First-principles data

At the r2SCAN level, InSc3P (Pm-3m) shows an ε″ (interband, 0.5 eV) of 4.9, an ε″ (interband, 0.75 eV) of 5.9, an ε″ (interband, 1 eV) of 18, an ε″ (interband, 1.25 eV) of 18, an ε″ (interband, 1.5 eV) of 27 and an ε″ (interband, 2 eV) of 30.

According to r2SCAN, AcTl3 (Pm-3m) has an average volume per atom of 31.0 A^3/atom.

When PbSnO3 (Fd-3m) is measured, the band gap is 2.8 eV (powder, UV-vis diffuse reflectance). According to HSE06, PbSnO3 (Fd-3m) has a calculated band gap Eg of 0.00 eV.

According to r²SCAN+rVV10 shifted to the HSE06 gap, RhCdRbCl6 (P312) has a direct optical absorption onset E_onset at 1 μm⁻¹ of 3.71 eV, a calculated onset energy in excess of the band gap Eg of 0.06 eV, a direct optical absorption onset E_onset at 10 μm⁻¹ of 3.84 eV, a direct absorption coefficient at 589 nm of 0.00 per μm and a theoretical maximum power conversion efficiency of a 0.5 μm thick solar cell from direct absorption of 0.5 %.

According to r²SCAN+rVV10, RhLiK2Br6 (P-3m1) has an ab-plane hole mass of 4.2 m_0 and a mh* (∥ c) of 2.6 m_0.

At the r2SCAN level, InCuPtPd (I-4m2) shows a nearest-neighbour Pd–Cu distance of 2.74 Å, a nearest-neighbour Pd–In distance of 2.74 Å and a nearest-neighbour Pt–Cu distance of 2.74 Å.

At the r2SCAN level, Sn2S3O12 (P-1) shows an occupation n_2p per O atom of 4.9 and an occupied O 2p band center relative to the valence band maximum of -3.61 eV.

At the r2SCAN level, MnCr2Se4 (C2/m) shows an average volume per atom of 20.5 A^3/atom.

At the HSE06 level, Cd2KCl5 (Cmcm) shows a calculated band gap Eg of 4.17 eV.

According to r2SCAN, Zr2AlSn (P21/m) has an elastic constant C46 of 27.8 GPa.

At the r2SCAN level, InPtMg6 (R-3m) shows an energy width ΔE of the hyperbolic window of 0.00 eV and an average interband dielectric loss factor ε″ over the 800–2500 nm band of 42.

According to r2SCAN, Au2PtMg3Sc3 (P-62m) has a Fermi-level DOS projected onto Sc 3d orbitals (per eV per Sc atom) of 1.42, a Fermi-level DOS projected onto Pt 5d orbitals (per eV per Pt atom) of 0.12 and a Fermi-level DOS projected onto Au 5d orbitals (per eV per Au atom) of 0.063.

According to r²SCAN+U, KFe(NO3)(PO4) (P-1) has a calculated band gap Eg of 2.84 eV.

At the r2SCAN level, Cd2AgK3F9 (P-3m1) shows a calculated band gap Eg of 0.00 eV.

According to r2SCAN, GaMoTaC (P-6m2) has a principal EFG component Vzz at the Ta site of 7.51 ×10²¹ V/m², an asymmetry parameter η of the Ta EFG tensor of 0.00, an absolute value of eQV_zz/h at the tantalum nucleus of 576 MHz, a highest zero-field quadrupole resonance frequency of the Ta nuclei of 123 MHz, a principal EFG component Vzz at the Mo site of 0.35 ×10²¹ V/m² and an asymmetry parameter η of the Mo EFG tensor of 0.00.

At the r2SCAN level, AlNiMg (Pnma) shows an absolute value of eQV_zz/h at the nickel nucleus of 5.79 MHz, a highest zero-field quadrupole resonance frequency of the Ni nuclei of 3.32 MHz, a principal EFG component Vzz at the Al site of -1.23 ×10²¹ V/m², an asymmetry parameter η of the Al EFG tensor of 0.57, an absolute value of eQV_zz/h at the aluminum nucleus of 4.36 MHz and a highest zero-field quadrupole resonance frequency of the Al nuclei of 1.24 MHz.